Computed values

compound; symmetry; system; theory; remark; result; experiment
HfVO4; -; (001) film, about 10 Å thick ({110} on the underlying tetragonal axes), with S for the outermost O; hybrid DFT (HSE06); -; "density of states within about 0.2 eV of the Fermi level 0.047 states/eV per atom; spin polarisation near the Fermi level 37.27 %; largest spin moment on one atom 1.550 μB"; -
PuGe3; Pm-3m; (111) surface, 4.8 Å film; PBEsol+SOC; "not the ground state; doubtful"; density of states within about 0.2 eV of the Fermi level 1.846 states/eV per atom; -
tetragonal RuTi2Si2; P4/mbm, #127; -; DFT (LDA); -; density of states within about 0.2 eV of the Fermi level 0.633 states/eV per atom; -
hexagonal Pd7Pt2; P-62m, #189; (10-10) surface plane, 6.6 Å thick film; DFT-PBEsol; -; density of states within about 0.2 eV of the Fermi level 2.181 states/eV per atom; -
Ni4Cu; I4/m; (110) surface, 3.9 Å film; DFT (r2SCAN); -; "density of states within about 0.2 eV of the Fermi level 1.095 states/eV per atom; spin polarisation near the Fermi level -71.71 %; largest spin moment on one atom 0.904 μB"; -
Ti2In2N; R-3m; (10-11) surface, 10.8 Å film; vdW-DF2; -; density of states within about 0.2 eV of the Fermi level 0.735 states/eV per atom; -
tetragonal NiIr; I4_1/amd, #141; (100) surface plane, 7.3 Å thick film; TM; -; density of states within about 0.2 eV of the Fermi level 1.482 states/eV per atom; -
orthorhombic PtEr; Pnma, #62; -; TASK; -; "density of states within about 0.2 eV of the Fermi level 1.645 states/eV per atom; spin polarisation near the Fermi level -71.44 %; largest spin moment on one atom 2.743 μB"; ordered moment 8.1 μB (polycrystal, for Er, 4.2 K, neutron diffraction)
Nb2Co; -; (101) film, about 10 Å thick; BLYP; -; density of states within about 0.2 eV of the Fermi level 1.171 states/eV per atom; -
cubic InIr2Mg; Fm-3m, #225; (110) surface plane, 6.7 Å thick film; DFT (r2SCAN); -; density of states within about 0.2 eV of the Fermi level 0.520 states/eV per atom; -
Sc6PAs5; C2/m; (010) surface, 11.4 Å film; r2SCAN+D3(BJ); -; density of states within about 0.2 eV of the Fermi level 0.211 states/eV per atom; -
tetragonal CuAgSb; P4/nmm, #129; (001) surface plane, 12.6 Å thick film; HISS; doubtful; density of states within about 0.2 eV of the Fermi level 0.380 states/eV per atom; -
Ti2Ge; -; (10-10) film, about 12 Å thick, with Ni for the outermost Ti; DFT-PBEsol; -; density of states within about 0.2 eV of the Fermi level 1.010 states/eV per atom; -
MoAs2; C2/m; -; r2SCAN+SOC; -; density of states within about 0.2 eV of the Fermi level 0.325 states/eV per atom; -
monoclinic Cu4Ni3Hf2; C2/m, #12; -; DFT (r2SCAN); -; density of states within about 0.2 eV of the Fermi level 0.423 states/eV per atom; -
tetragonal ZnMoNbTi; P4mm, #99; (110) surface plane, 9.2 Å thick film; BEEF-vdW; -; density of states within about 0.2 eV of the Fermi level 0.929 states/eV per atom; -
orthorhombic Cu2Au3; Immm, #71; (001) surface plane, 22.5 Å thick film; hybrid DFT (HSE06); -; density of states within about 0.2 eV of the Fermi level 0.237 states/eV per atom; -
trigonal Pt2YBaP2; P-3m1, #164; -; v2-sregTM; -; density of states within about 0.2 eV of the Fermi level 0.225 states/eV per atom; -
orthorhombic PtYbGe; Pnma, #62; (010) surface plane, 6.5 Å thick film; DFT-PBEsol; -; density of states within about 0.2 eV of the Fermi level 2.239 states/eV per atom; -
monoclinic Sn2Pd2La; C2/m, #12; (010) surface plane, 10.2 Å thick film; TM; -; density of states within about 0.2 eV of the Fermi level 0.601 states/eV per atom; -
hcp Hf; P63/mmc; (0001) surface, 12.5 Å film; DFT-PBEsol; -; density of states within about 0.2 eV of the Fermi level 1.082 states/eV per atom; -
cubic GaNiRuMn; F-43m, #216; (110) surface plane, 4.1 Å thick film; DFT (r2SCAN); -; "density of states within about 0.2 eV of the Fermi level 0.793 states/eV per atom; largest spin moment on one atom 3.923 μB"; -
tetragonal GaAg3Sr; I4mm, #107; (100) surface plane, 9.4 Å thick film; DFT-PBEsol; doubtful; density of states within about 0.2 eV of the Fermi level 0.441 states/eV per atom; -
ThN; -; (001) slab, thickness ≈ 13 Å, Ti substituted for the outermost Th; hybrid DFT (HSE06); -; density of states within about 0.2 eV of the Fermi level 0.566 states/eV per atom; -